[HSE] Cd8TeSe7 (F-43m): heat of formation = -0.7 eV/atom
[r²SCAN] β-MoGe2 (I4/mmm): heat of formation = -0.1 eV/atom
[r²SCAN] Li2CdTiO4 (Pmn21), temperature: 300, grain: 20: lattice thermal conductivity κ_L in the c direction at 300 K from the phonon BTE with the r2SCAN functional = 5.71 W m⁻¹ K⁻¹
[Boltzmann equation in r²SCAN] alpha-B (R-3m): proportion of κ_L due to wave-like phonon tunnelling at 300 K (Boltzmann equation, r2SCAN) = 0.33 %, κ_L anisotropy (max/min) at 300 K from the r²SCAN phonon BTE = 1.94, minimum over directions of the lattice thermal conductivity κ_l at 300 K from r2SCAN Boltzmann transport = 88.76 W m⁻¹ K⁻¹, mean phonon Γ/ω at 300 K (r2SCAN BTE) = 0.22 %, κ_l,avg at T = 300 K (r²SCAN) = 116.51 W m⁻¹ K⁻¹ [experimental value: B (β, R-3m): thermal conductivity 27.6 W/(m K) (300 K)]
[r²SCAN+rVV10] (30-31)-oriented Ni3Sn-type Ti3In surface: workfunction = 4.3 eV
[r²SCAN+rVV10] (110)-oriented Ag2CuTaTe4 surface (P-42m): E_surf = 0.6 J/m2
[r²SCAN] SrAg2SiS4 (I222): magnetic moment per atom = 0.0 μB/atom
[r²SCAN] (110)-oriented LaHfPd6 surface (Fm-3m): workfunction = 3.6 eV
[r²SCAN] platinum silicide (PtSi) (P2_12_12_1): compression modulus = 178 GPa
[r²SCAN] NaCaBi (P-62m): mean atomic volume = 30 Å3/atom
[HSE] Li2GeO3 (C2/c): theoretical smallest valence-to-conduction band separation at the same k-point = 6.65 eV, theoretical band gap with SOC = 6.47 eV [experimental value: Li2GeO3 (Cmc21): optical gap 6.0 eV; Li2GeO3 (phase not stated): optical gap 6.0 eV (approximate value, photoluminescence)]
[r²SCAN] LaZnGa3 (I4mm), (100) surface: E_surf = 0.9 J/m2
[isotropic Eliashberg theory in r²SCAN] zirconium diarsenide (ZrAs2) (Pnma): T_c obtained from the isotropic Eliashberg equations with the r²SCAN functional = 0.0 K
[r²SCAN] bismuth oxytelluride (Bi2O2Te) (I4/mmm): compression modulus = 80 GPa
[r²SCAN] (301)-oriented Zr2Be2Tl surface (P4/mbm): E_surf = 2.0 J/m2
[r²SCAN] Tb2Fe3Si5 (P4/mnc): density = 7.09 g/cm^3, signed distance to the hull of all other phases (positive above) = 6 meV atom⁻¹, total DOS at the Fermi energy = 0.27 per eV per atom
[r²SCAN] B20 MnSi (P213), (100) surface: workfunction = 4.4 eV
[r²SCAN's bands fitted to HSE06's (with spin-orbit coupling)] Hg2CdTe3 (Cc), temperature: 600, bands: hse06, doping: 19: band gap E_g used in the calculation (HSE06 including spin–orbit interaction, overlap counted as negative) = 0.18 eV
[r²SCAN+rVV10] tetragonal TlSe (I4/mcm): max. principal κ_L (300 K, BTE, r2SCAN) = 0.95 W m⁻¹ K⁻¹
[r²SCAN+rVV10] PdSnAs (P2_1/c): density = 8.22 g/cm^3, signed distance to the hull of all other phases (positive above) = 13 meV atom⁻¹, energy of cohesion = 4.02 eV/atom, total DOS at the Fermi energy = 0.16 per eV per atom
[r²SCAN] Co7Ni2 (P-31m): density = 9.15 g/cm^3, signed distance to the hull of all other phases (positive above) = 32 meV atom⁻¹, energy of cohesion = 4.70 eV/atom, total DOS at the Fermi energy = 0.89 per eV per atom
[r²SCANh] Ga3AlO6 (R-3): optical dielectric constant = 3.61, frequency of the lowest Γ-point optical mode = 146 cm^-1, maximum phonon frequency ω_max at Γ (with NAC) = 775 cm^-1
[r²SCAN] Mg2ZnTe3 (Cmc2_1), temperature: 300, grain: 50: max. principal κ_L (300 K, BTE, r2SCAN) = 11.37 W m⁻¹ K⁻¹, Tr(κ_L)/3 of the isotopically pure material at 300 K (BTE, r2SCAN functional) = 10.47 W m⁻¹ K⁻¹, four-phonon contribution to the total scattering rate of heat-carrying phonons at 300 K (BTE, r2SCAN) = 17.4 %, thermal-conductivity-weighted median phonon mean free path at 300 K from r2SCAN BTE calculations = 212.7 nm, lattice contribution to the thermal conductivity along a at 300 K (Boltzmann transport, r2SCAN functional) = 9.20 W m⁻¹ K⁻¹, κ_L along b at 300 K (r2SCAN, phonon BTE) = 9.84 W m⁻¹ K⁻¹
[r²SCAN+rVV10] KTa2Te4 (C2/m): heat of formation = -0.6 eV/atom